{"compound": "MgNaP", "space_group": "No. 187", "method": "PBEsol", "volume [Å³/atom]": 23.7}
{"compound": "BaO6TiW", "space_group": "No. 149", "method": "HSE06", "volume [Å³/atom]": 14.8}
{"compound": "Ca3Ta2O8", "space_group": "R-3m", "method": "WC", "volume [Å³/atom]": 14.2}
{"compound": "F3NSr3", "space_group": "No. 221", "method": "r²SCAN+D3(BJ)", "volume [Å³/atom]": 19.3}
{"compound": "YInSc2Te2", "space_group": "P4mm", "method": "HSE06", "volume [Å³/atom]": 26.5}
{"compound": "In2SnPb", "space_group": "F222", "method": "AM05", "volume [Å³/atom]": 27.7}
{"compound": "CoGaNiTi", "space_group": "No. 119", "system": "external pressure of 4 GPa", "method": "r2SCAN", "volume [Å³/atom]": 12.0}
{"compound": "B3N2As", "space_group": "I-4m2", "system": "+1.5% uniaxial strain along [110]", "method": "GFN1-xTB (tight binding)", "volume [Å³/atom]": 8.3}
{"compound": "Ti3Co2Ga", "space_group": "P4/mmm", "method": "vdW-DF-cx", "volume [Å³/atom]": 13.6}
{"compound": "Cs2CaCd2Se4", "space_group": "C2/m", "system": "-1% biaxial strain in the (010) plane", "method": "PBEsol", "volume [Å³/atom]": 30.5}
{"compound": "tetragonal barium metaplumbate", "space_group": "No. 140", "method": "Hartree-Fock+SOC", "volume [Å³/atom]": 15.3, "expt.": "BaPbO3 (C2/m): volume = 15.47 Å³/atom (diffraction)"}
{"compound": "AsBaMnNiSb", "space_group": "No. 20", "method": "SevenNet-l3i5 (machine-learned potential)", "volume [Å³/atom]": 22.9}
{"compound": "Sn3Se2I2", "space_group": "C2/m", "method": "rVV10", "volume [Å³/atom]": 35.2}
{"compound": "L12 trinickel silicide", "system": "+1% axial strain in the [110] direction", "method": "HSE03", "volume [Å³/atom]": 10.4}
{"compound": "La4Ag3Zn", "space_group": "P4/mmm", "method": "PET-OMAD-S (machine-learned potential)", "volume [Å³/atom]": 26.1}
{"compound": "BaS3Sr2", "space_group": "No. 71", "method": "PET-OMat-S (machine-learned potential)", "volume [Å³/atom]": 29.8}
{"compound": "AgAuNa6O2", "space_group": "No. 187", "method": "SevenNet-0 (machine-learned potential)", "volume [Å³/atom]": 24.4}
{"compound": "GeSc2Te4", "space_group": "R3m", "method": "optB88-vdW", "volume [Å³/atom]": 30.7}
{"compound": "C2Nb4SSn", "space_group": "No. 187", "method": "PBEsol", "volume [Å³/atom]": 14.5}
{"compound": "Ba2O6TaTi", "space_group": "No. 225", "method": "PBEsol", "volume [Å³/atom]": 13.1}
{"compound": "CuSe2O5", "space_group": "C2/c", "method": "r²SCAN+D3(BJ)", "remark": "not the ground state", "volume [Å³/atom]": 13.7, "expt.": "volume = 13.97 Å³/atom (292 K, diffraction)"}
{"compound": "CaCsH4Rb", "space_group": "No. 107", "method": "r²SCAN+D4", "volume [Å³/atom]": 22.0}
{"compound": "Cu3HgAl8", "space_group": "Pm-3m", "method": "PET-OMat-S (machine-learned potential)", "volume [Å³/atom]": 17.1}
{"compound": "As2PSb3Y6", "space_group": "No. 12", "method": "MACE-MPA-0 (machine-learned potential)", "volume [Å³/atom]": 27.0}
{"compound": "PtSn2", "space_group": "Pnnm", "method": "LDA", "volume [Å³/atom]": 22.3, "expt.": "PtSn2 (Fm-3m): volume = 22.25 Å³/atom (diffraction)"}
{"compound": "Cd2SeTe", "space_group": "No. 122", "system": "external pressure of 2 GPa", "method": "MS1", "volume [Å³/atom]": 30.7}
{"compound": "IrSrZn2", "space_group": "No. 160", "system": "biaxially strained by -1.5% in the (0001) plane", "method": "r2SCAN", "volume [Å³/atom]": 21.6}
{"compound": "W3Co", "space_group": "Pm-3n", "method": "MS1", "volume [Å³/atom]": 14.6}
{"compound": "α-Ta2C", "space_group": "P-3m1", "system": "+1.6% biaxial strain in the (11-20) plane", "method": "LDA", "volume [Å³/atom]": 13.7, "expt.": "unstrained Ta2C (P-3m1): volume = 13.77 Å³/atom (293 K, diffraction)"}
{"compound": "ZrPt6Al", "space_group": "P4/mmm", "method": "rMS-RPBEl", "volume [Å³/atom]": 15.3}
{"compound": "Hf2S", "space_group": "P63/mmc", "method": "LDA", "volume [Å³/atom]": 18.4}
{"compound": "BiCu4Sn", "space_group": "No. 216", "method": "HISS", "volume [Å³/atom]": 16.6}